Calculations on a Ru-for-Zn substitution in wolframite-type zinc tungstate (1-in-4 replacement) with r2SCAN0 (remark: doubtful) yield a computed widest gap near the Fermi level of 2.973 eV.
With r2SCAN0, we obtain for trigonal Cs1 Mo2 O8 V1 (P-3) (remark: doubtful) a computed widest gap near the Fermi level of 2.731 eV.
Calculations on CsSnGaF6 (P1) with GGA-PBEsol yield a computed widest gap near the Fermi level of 4.291 eV and a computed gap between filled and empty levels of 4.291 eV.
With DD-RSH-CAM, we obtain for an Ir-for-Sn substitution (6-fold site) in monoclinic tritin tetroxide (P21/c) (1-in-12 replacement) (remark: doubtful) a computed widest gap near the Fermi level of 2.111 eV. Measurements on Sn3O4 (P21/c) find a band gap of 2.61 eV (nanostructure, diffuse reflectance).
Calculations on a S-for-O substitution (site 3 of 4) in orthorhombic Ba2 O5 W1 (Pnma) (1-in-20 replacement) with B1WC yield a computed widest gap near the Fermi level of 3.181 eV and a computed gap between filled and empty levels of 3.181 eV. When undoped Ba2 O5 W1 (Pnma) is measured, the band gap is 3.9 eV (powder, UV-vis diffuse reflectance).
With HSE, we obtain for a S-for-O substitution (next to 2 Sn and 2 Zn) in monoclinic Hf1 O8 Sn1 Zn4 (P2/m) (1-in-16 replacement) a computed widest gap near the Fermi level of 2.896 eV and a computed gap between filled and empty levels of 2.896 eV.
With MN12-SX, we obtain for orthorhombic ordered BaS0.25Se0.75 (Pmmm) a computed widest gap near the Fermi level of 2.704 eV and a computed gap between filled and empty levels of 2.704 eV.
With r2SCANh, we obtain for monoclinic ordered Hg0.125Zn0.875S (Cm) a computed widest gap near the Fermi level of 2.587 eV and a computed gap between filled and empty levels of 2.587 eV.